Simulation summary

r²SCAN run on Sr₄Ti₄O₁₁ (Amm2, orthorhombic) (remark: the magnetic order is undecided) finished: net magnetization = 0.1 Bohr magnetons per atom
HSE06 run on Cd₂InAsS₂ (Cmc2₁, orthorhombic) finished: atomic volume = 27 Å3/atom
r²SCAN+rVV10 run on In2Al3BiSb4 (R3m), (11-20) surface finished: valence band maximum below the vacuum level = 5.0 eV
r²SCAN run on Ti₂TaRe₃ (P3̄m1, trigonal) finished: calculated band gap Eg = 0.0 eV
r²SCAN run on (010) CuAsSe surface (Pnma, orthorhombic) finished: work function φ = 5.2 eV
r²SCAN's bands fitted to HSE06's (with spin-orbit coupling) run on AuAlSiTe₄ (I4̄, tetragonal), temperature: 600, bands: hse06, carriers: holes, doping: 19 finished: band-gap energy of the bands employed, from HSE06 with spin-orbit coupling (SOC) = 1.13 eV
r²SCAN run on Mg₂MnCu₃Bi₃ (Imm2, orthorhombic) finished: largest site-resolved magnetic moment = 4.31 μ_B, Js = 0.00 T, unsigned degree of spin polarisation at EF = 0.00 %, energy of the lowest non-ferromagnetic order relative to the ferromagnetic state = -12 meV per magnetic atom
r²SCAN run on LiIr₂SnSi₂ (P6₃/mmc, hexagonal) finished: heat of formation = -0.6 eV atom⁻¹
GGA-PBEsol run on Ti7Ta3C8 (Pm), (102) surface finished: surface energy σ = 2.3 J/m^2
r²SCAN run on Mg₂Si (P4₂/mnm, tetragonal) finished: atomic volume = 25 Å3/atom [measured: Mg2Si (Fm-3m): volume 21.34 Å³/atom (diffraction)]
r²SCAN run on (001) BiInS₃ surface (Pnma, orthorhombic) finished: surface energy σ = 0.1 J/m^2
r²SCAN run on NaBa₄Y₂B₈O₁₈Cl₃ (P4₂nm, tetragonal) finished: atomic volume = 15 Å3/atom
r²SCAN run on orthorhombic VIr finished: heat of formation = -0.6 eV atom⁻¹
r²SCAN+rVV10 run on SiB₄As₃ (P4̄3m, cubic) finished: density = 4.59 g/cc, formation energy with respect to competing phases = 165 meV/atom, cohesive energy = 4.88 eV atom⁻¹, electronic density of states at the Fermi level N(EF) = 0.19 per eV per atom
Boltzmann equation in r²SCAN run on Y₄Ga₂O₉ (P2₁/c, monoclinic) finished: fractional contribution of intermode tunnelling to κph at room temperature from the phonon Boltzmann equation in r2SCAN = 32.00 %, average relative linewidth ⟨Γ/ω⟩ at room temperature from the r2SCAN phonon Boltzmann equation = 3.80 %, average lattice thermal conductivity at room temperature from the Boltzmann transport equation with r2SCAN = 2.17 W/m-K
HSE06 run on La₃CuO₆ (P2/m, monoclinic) finished: lattice thermal conductivity κa at room temperature (Boltzmann transport, HSE06 hybrid functional) = 5.37 W/m-K, b-axis lattice thermal conductivity at room temperature (HSE06, phonon BTE) = 5.19 W/m-K, κL along c at room temperature (HSE06, phonon BTE) = 4.41 W/m-K, phonon MFP at 50% of cumulative κL at room temperature from the HSE06 Boltzmann transport equation = 21.3 nm, isotopically pure mean κL at room temperature (HSE06, BTE) = 4.94 W/m-K, fractional four-phonon scattering rate Γ4/Γ_tot of heat-carrying phonons at room temperature from the HSE06 Boltzmann transport equation (BTE) = 8.0 %
r²SCAN+rVV10 run on K₂SrMo₂O₈ (R3̄m, rhombohedral) finished: density = 3.86 g/cc, cohesive energy = 5.48 eV atom⁻¹
r²SCAN+rVV10 run on Be₃SnTe₄ (Pm, monoclinic) finished: atomic volume = 26 Å3/atom
Boltzmann equation in PET-MAD, on a structure that the potential relaxed and DFT didn't run on MgAlIrS₄ (Imma, orthorhombic), temperature: 300 finished: coherence fraction κC/κL at room temperature (MLIP, BTE) = 1.45 %, 4-phonon scattering normalised by total scattering for heat-transporting modes at room temperature (phonon Boltzmann equation, MLFF) = 3.3 %, MLIP-BTE mean free path Λ50 at 50% thermal conductivity accumulation at room temperature = 112.6 nm, lattice thermal conductivity along the a axis at room temperature from the Boltzmann transport equation with a machine learning interatomic potential = 19.53 W/m-K, MLIP-based phonon thermal conductivity in the b direction at room temperature from Boltzmann transport theory = 12.48 W/m-K, lattice thermal conductivity along the c axis at room temperature (BTE, MLIP) = 12.77 W/m-K
r²SCAN+rVV10 run on Cu6Mn13Al5Te24 (C222) finished: density = 5.14 g/cc, formation energy with respect to competing phases = 28 meV/atom, cohesive energy = 3.55 eV atom⁻¹, electronic density of states at the Fermi level N(EF) = 0.12 per eV per atom
Boltzmann transport at a constant relaxation time (r²SCAN's bands fitted to HSE06's, with spin-orbit coupling) run on Ba3MgTe2S3 (P63/m), temperature: 600, bands: hse06, doping: 19 finished: Seebeck coefficient at 600 K and a hole concentration of 10¹⁹ cm⁻³ in the constant relaxation time approximation = 439 μV/K, transport effective mass at a hole density of 10¹⁹ cm⁻³ and 600 K = 0.94 m_0, complexity factor at 600 K under 10¹⁹ cm⁻³ hole doping = 2.3, maximum p-type power factor at 600 K (τ = 10 fs) = 20.1 μW/(cm K²), (S²σ)_max for hole doping along the highest-PF axis (CRTA, τ = 10 fs, T = 600 K) = 59.7 μW/(cm K²), p-type power factor anisotropy at 600 K (best-axis peak over worst-axis value at the same doping) = 141.1
rev-vdW-DF2 run on Mo₂N (R3̄m, rhombohedral) finished: density = 9.53 g/cc, formation energy with respect to competing phases = 53 meV/atom, electronic density of states at the Fermi level N(EF) = 0.57 per eV per atom [measured: Mo2N (fcc, Fm-3m): density 9.46 g/cm³]
r²SCAN run on CsRh₅S₈ (C2/m, monoclinic), nonmagnetic calculation finished: density = 5.62 g/cc, cohesive energy = 4.36 eV atom⁻¹
r²SCAN run on ordered HfTe₀.₅SeS₀.₅ (P2/m, monoclinic) finished: density = 6.64 g/cc, formation energy with respect to competing phases = 13 meV/atom
HSE06 run on NaLiYScSeS₃ (R3̄m, rhombohedral) finished: calculated band gap Eg = 2.4 eV
r²SCAN run on TiO₂ (P2/m, monoclinic) finished: atomic volume = 13 Å3/atom [measured: TiO2 (P42/mnm): volume 10.41 Å³/atom (diffraction)]
r²SCAN+rVV10 run on Ag2Ti2VO6(PO4) (Pna21) finished: lattice thermal conductivity along the a axis at room temperature from the Boltzmann transport equation with r2SCAN = 0.85 W/m-K, lattice contribution to the thermal conductivity along b at room temperature (Boltzmann transport, r2SCAN meta-GGA) = 0.94 W/m-K, lattice thermal conductivity κL in the c direction at room temperature from the phonon BTE with the r2SCAN functional = 0.97 W/m-K, Λ50 at room temperature (phonon BTE, r2SCAN) = 0.7 nm, mean κ_lat at room temperature with no phonon–isotope scattering (r2SCAN phonon BTE) = 0.93 W/m-K, four-phonon contribution to the total scattering rate of heat-carrying phonons at room temperature (BTE, r2SCAN) = 18.4 %
r²SCAN run on RaThAuHgPb₂ (P3m1, trigonal) finished: net magnetization = 0.0 Bohr magnetons per atom
r²SCAN+U run on KPb₂MgZnV₃O₁₂ (Ibca, orthorhombic) finished: bulk elastic modulus = 101 GPa
r²SCAN+rVV10 run on Bi2OI4 (P-1), (210) surface finished: surface energy σ = 0.2 J/m^2
r²SCAN+rVV10 run on (121) SiSF₈ surface (P4̄, tetragonal) finished: surface energy σ = 0.1 J/m^2
r²SCAN run on Sc₂O₂Te (I4/mmm, tetragonal) finished: calculated band gap Eg = 0.4 eV